1. Ba3 Fe2 Mg1 O9 in P-3m1, #164, Mn on the Fe site, 1 in 6: DFT-HSE06 calculated widest band gap in the vicinity of the Fermi level 0.746 eV, calculated energy of the lowest unoccupied state relative to the highest occupied state 0.310 eV, net spin magnetic moment per cell 1 Bohr magnetons, largest local spin magnetic moment μ_spin 2.861 Bohr magnetons
2. As2 Ga7 P1 Sb4 in Imm2, #44, neutral P on the As site (site 1 of 2), 28-atom cell: DFT-HSE06 calculated widest band gap in the vicinity of the Fermi level 0.799 eV, calculated energy of the lowest unoccupied state relative to the highest occupied state 0.799 eV
3. Hf1 Mg1 O6 Sc2 in R3, #146: PBEsol0 calculated widest band gap in the vicinity of the Fermi level 7.072 eV, calculated energy of the lowest unoccupied state relative to the highest occupied state 7.072 eV
4. As3 Be2 Ge2 P1 in C2, #5: LC-ωPBE calculated widest band gap in the vicinity of the Fermi level 5.700 eV, calculated energy of the lowest unoccupied state relative to the highest occupied state 5.700 eV
5. fergusonite YTaO4 in C2/c, #15, Mn on the Ta site, 1 in 4: GW (G0W0 from r²SCAN) calculated widest band gap in the vicinity of the Fermi level 2.946 eV, calculated energy of the lowest unoccupied state relative to the highest occupied state 2.946 eV; vs experiment: undoped YTaO4 (C2/c): band gap = 5.0 eV (transmittance)
6. Mn1 O6 Sr2 W1 in P21/c, #14, neutral O monovacancy (site 1 of 3), 40-atom cell: HSE12 (remark: not the ground state) calculated widest band gap in the vicinity of the Fermi level 1.280 eV, calculated energy of the lowest unoccupied state relative to the highest occupied state 0.000 eV, net spin magnetic moment per cell 18 Bohr magnetons, largest local spin magnetic moment μ_spin 4.383 Bohr magnetons
7. PdSe6Br2 in P-1: rVV10 calculated widest band gap in the vicinity of the Fermi level 0.558 eV, calculated energy of the lowest unoccupied state relative to the highest occupied state 0.558 eV
8. reidite (ZrSiO4), Cu on the Si site, 1 in 4: OFR2 calculated widest band gap in the vicinity of the Fermi level 3.555 eV, calculated energy of the lowest unoccupied state relative to the highest occupied state 0.166 eV; vs experiment: undoped ZrSiO4 (phase not stated): band gap = 6.5 eV (approximate)
9. Co1 Ge1 Li1 Zr1 in F-43m, #216, neutral Co monovacancy, 32-atom cell: r²SCANh calculated widest band gap in the vicinity of the Fermi level 0.734 eV, calculated energy of the lowest unoccupied state relative to the highest occupied state 0.000 eV, net spin magnetic moment per cell 1 Bohr magnetons, largest local spin magnetic moment μ_spin 0.270 Bohr magnetons
10. Hf1 S6 Sn1 Ti1, neutral Ti monovacancy in a sheet, 36-atom cell: DFT-HSE06 calculated widest band gap in the vicinity of the Fermi level 1.497 eV, calculated energy of the lowest unoccupied state relative to the highest occupied state 1.497 eV
11. ordered Hg0.125Zn0.875Se in Pm, #6, Cl on the Se site (site 3 of 8), 1 in 16: vdW-DF3-opt1 calculated widest band gap in the vicinity of the Fermi level 0.409 eV, calculated energy of the lowest unoccupied state relative to the highest occupied state 0.000 eV
12. B3 Si1 in Imma, #74, Cr on the B site (site 2 of 4), 1 in 24: GAM calculated widest band gap in the vicinity of the Fermi level 0.381 eV, calculated energy of the lowest unoccupied state relative to the highest occupied state 0.381 eV; vs experiment: undoped B3 Si1 (Imma): band gap = 2.0 eV (diffuse reflectance)
13. Ni1 O4 Se1 in Cmcm, #63: SCAN calculated widest band gap in the vicinity of the Fermi level 2.046 eV, calculated energy of the lowest unoccupied state relative to the highest occupied state 2.046 eV
14. Cl6 Pt1 Tl2 in Fm-3m, #225, Fe on the Pt site, 1 in 4: DFT-PBEsol (remark: doubtful) calculated widest band gap in the vicinity of the Fermi level 0.672 eV
15. Bi2Ge3O9 in P63/m, Mn substituting for Bi, 1 in 4: DFT-HSE06 calculated widest band gap in the vicinity of the Fermi level 3.597 eV, calculated energy of the lowest unoccupied state relative to the highest occupied state 3.597 eV, net spin magnetic moment per cell 4 Bohr magnetons, largest local spin magnetic moment μ_spin 3.358 Bohr magnetons
16. Ba3TiSn2O9 in P-3m1, Pb substituting for Sn, 1 in 4: DD-RSH-CAM calculated widest band gap in the vicinity of the Fermi level 4.180 eV, calculated energy of the lowest unoccupied state relative to the highest occupied state 4.180 eV
17. Ac1 Bi1 Cd2 O6 in R3, #146, Ga on the Cd site (site 2 of 2), 1 in 6: DFT-r2SCAN (remark: doubtful: the moment doesn't fit the electron count, so bands are partly filled on this k-mesh) calculated widest band gap in the vicinity of the Fermi level 1.806 eV, calculated energy of the lowest unoccupied state relative to the highest occupied state 0.000 eV
18. Ruddlesden-Popper Sr2TiO4: B3LYP calculated widest band gap in the vicinity of the Fermi level 3.810 eV, calculated energy of the lowest unoccupied state relative to the highest occupied state 3.810 eV; vs experiment: band gap = 3.52 eV (powder, 295 K, diffuse reflectance)
19. Ge1 Si13 in C2, #5, neutral H interstitial, 56-atom cell: GFN1-xTB (tight binding) calculated widest band gap in the vicinity of the Fermi level 0.401 eV, calculated energy of the lowest unoccupied state relative to the highest occupied state 0.000 eV
20. K1 Se2 Tl1 in I4/mcm, #140, Pb on the Tl site, 1 in 8: r²SCAN+rVV10 calculated widest band gap in the vicinity of the Fermi level 0.580 eV, calculated energy of the lowest unoccupied state relative to the highest occupied state 0.000 eV
21. Cu1 In1 Mg2 S4 in I-42m, #121: DFT (LDA) calculated widest band gap in the vicinity of the Fermi level 1.083 eV, calculated energy of the lowest unoccupied state relative to the highest occupied state 1.083 eV
22. ordered In0.75Ga0.25As in Pm, #6, neutral native As interstitial, 32-atom cell: PBE0 calculated widest band gap in the vicinity of the Fermi level 1.096 eV, calculated energy of the lowest unoccupied state relative to the highest occupied state 1.096 eV, net spin magnetic moment per cell 1 Bohr magnetons, largest local spin magnetic moment μ_spin 0.284 Bohr magnetons; vs experiment: undoped In0.75Ga0.25As (alloy, F-43m): band gap = 0.57 eV (12 K, band-to-band photoluminescence peak)
23. S1 Se2 Te1 Zn4 in Amm2, #38, neutral Zn monovacancy (next to 2 Se and 2 Te), 32-atom cell: r²SCAN+D3(BJ)+SOC calculated widest band gap in the vicinity of the Fermi level 0.971 eV, calculated energy of the lowest unoccupied state relative to the highest occupied state 0.000 eV
24. InGa4Al3N8 in P3m1, neutral In-on-Ga antisite (site 1 of 4), 48-atom cell: DFT-r2SCAN calculated widest band gap in the vicinity of the Fermi level 1.342 eV, calculated energy of the lowest unoccupied state relative to the highest occupied state 1.342 eV